Computed values

- trigonal Mo3 S1 Se7 V1 (P3m1): r2SCAN net magnetization 0.08 μB per atom
- rhombohedral Al1 Ga2 La1 O6 (R-3): MACE-MPA-0 (machine-learned potential) Voigt–Reuss–Hill shear modulus 57.50 GPa, Hill-averaged Young's modulus 151.3 GPa, elastic constant C11 261.1 GPa, elastic constant C12 105.5 GPa, elastic constant C13 66.72 GPa, elastic constant C33 237.2 GPa
- rhombohedral P4 Rh4 S1 Se3 (R3): PBEsol mean atomic volume 15.8 Å^3/atom
- orthorhombic Al2 Ba2 O5 (Immm): r2SCAN (remark: doubtful) hole effective mass mh* harmonically averaged over directions 2.021 m_0
- CrPt9Ag2 (P4/mmm), spins ferromagnetic: LDA (VWN) net magnetization 0.20 μB per atom
- cubic krypton (Kr) (Fm-3m), under an applied pressure of 2 GPa: r²SCAN+D3(BJ) mean atomic volume 35.8 Å^3/atom
- hexagonal chromium titanium aluminum carbide (TiCr2AlC2) (P63/mmc): r2SCAN net magnetization 0.47 μB per atom
- hexagonal platinum monogermanide (PtGe) (P63/mmc): LDA elastic-constant Debye temperature TD 221.4 K [measured: PtGe (orthorhombic MnP-type, Pnma): Debye temperature 274 K (ceramic, calorimetric, low-temperature specific heat fit below 6 K)]
- Mo1 Re1 Se4, two-dimensional crystal: PBEsol work function Φ 4.34 eV
- trigonal Ag1 S2 Sc1 (P3m1): B3LYP (remark: without LO-TO splitting) highest optical phonon frequency at Γ 342 cm-1
- orthorhombic Ag1 Co4 Fe1 (Pmm2): LDA E_f 0.21 eV per atom
- monoclinic Bi1 Br6 Cr1 (C2): LDA electron effective mass 1.62 m_0
- trigonal Cr1 N4 Ru1 W2 (P3m1): SevenNet-0 (machine-learned potential) (remark: without LO-TO splitting) highest optical phonon frequency at Γ 789 cm-1
- tetragonal Au2 Ni1 Pd3 (P4/mmm), opposite spins on successive (110) layers: PBEsol net magnetization 0.00 μB per atom
- NaHCl2 (Pnnm), +4.5% uniaxial strain along [010]: GW (G₀W₀@PBEsol) calculated Eg 8.22 eV
- Zr5BSn3 (P63/mcm), +0.5% uniaxial strain along [1-100]: PET-OMat-S (machine-learned potential) mean atomic volume 20.6 Å^3/atom
- Ti2TaC (P63/mmc), at 5 GPa: r2SCAN near-Fermi-level density of states (DOS, window half-width ≈ 0.2 eV) 0.832 states/eV per atom
- monoclinic Al2 As1 Ga1 In1 P2 Sb1 (Cm), ε_biax = -1% in the (010) plane: PBEsol mean atomic volume 23.8 Å^3/atom
- orthorhombic Cl1 Ge1 I1 (Pnma): LDA calculated Eg 2.29 eV
- monoclinic ordered Si1.5Ge0.5C3 (Cm), under uniaxial strain of +1.2% in the [100] direction: HSE06 calculated min. direct gap 1.796 eV, median photon energy hν for optical transitions 7.971 eV
- orthorhombic Al2 As3 B1 (Imm2), +0.75% shear, axes [001] and [100]: PBEsol average nearest-neighbour interatomic distance 2.213 angstrom, shortest As nearest-neighbour distance 2.082 angstrom, d_max from As to its first coordination shell 2.464 angstrom
- LaZnNb2O7Cl (P4/mmm): PBEsol electron effective mass 0.49 m_0
- hexagonal dinickel germanide (Ni2Ge) (P63/mmc), under uniaxial strain of +0.8% in the [11-20] direction: r2SCAN cell parameter along the c axis 5.026 angstrom, crystallographic density Dx 9.120 g/cm^3, average nearest-neighbour interatomic distance 2.368 angstrom, shortest Ge nearest-neighbour distance 2.295 angstrom, d_max from Ge to its first coordination shell 2.637 angstrom, mean transverse normal strain -0.299 % [measured: unstrained Ni2Ge (NiAs type, P63/mmc): a = 3.95, c = 5.04 Å (composition may deviate from nominal)]
- MoO3 (P6/mmm): r²SCAN+rVV10 mean atomic volume 10.5 Å^3/atom [measured: MoO3 (Pnma): volume 12.69 Å³/atom (diffraction)]